First-principles data

r²SCAN gives ordered Si0.5Sn0.5 (C2/c) (-1% biaxial strain parallel to (001)) a volume of 27 Å³ per atom.
r²SCAN gives HfNb3Si4 (Pmm2) (remark: doubtful: it includes the strain energy of another functional's geometry) an energy of formation of -0.4 eV per atom.
PBEsol+D3(BJ) gives ordered Ba0.5Sr0.5O (R-3m) (-4.5% biaxial strain parallel to (0001)) a hole mass (harmonic mean over directions) of 1.228 m_e, an energy relative to the unstrained cell of 37.87 meV/atom and a mean in-plane stress, positive in tension of -7.776 GPa.
BLYP predicts that HfWO4 (Pc) (sheared by +4.5% between the [001] and [010] axes) (remark: doubtful: the average over energy may be far from the value at the Fermi level itself, and can even change the other way) has a density of states within about 0.4 eV of the Fermi level of 0.354 states/eV per atom.
rev-vdW-DF2 gives h-boron nitride (+2% biaxial strain parallel to (0001)) a theoretical smallest direct gap of 3.366 eV. In the lab, BN (hexagonal layered, P63/mmc) shows a smallest direct gap of 6.36 eV (film, 300 K, photocurrent excitation spectroscopy).
r²SCAN gives zircon-type ZrSiO4 (ε_[110] = -3%, uniaxial) (remark: without LO-TO splitting) a top optical phonon of 1018 cm⁻¹. In the lab, unstrained ZrSiO4 (zircon, tetragonal, I41/amd) shows a highest zone-centre phonon of 1008 cm⁻¹ (Raman spectroscopy).
LDA predicts that TiNi2Cu (Fm-3m) (remark: doubtful: it includes the strain energy of another functional's geometry) has an energy of formation of -0.3 eV per atom.
HSE06+D3(BJ) gives Cd5S3SeTe (Imm2) (at 6 GPa) a theoretical band gap of 1.6 eV.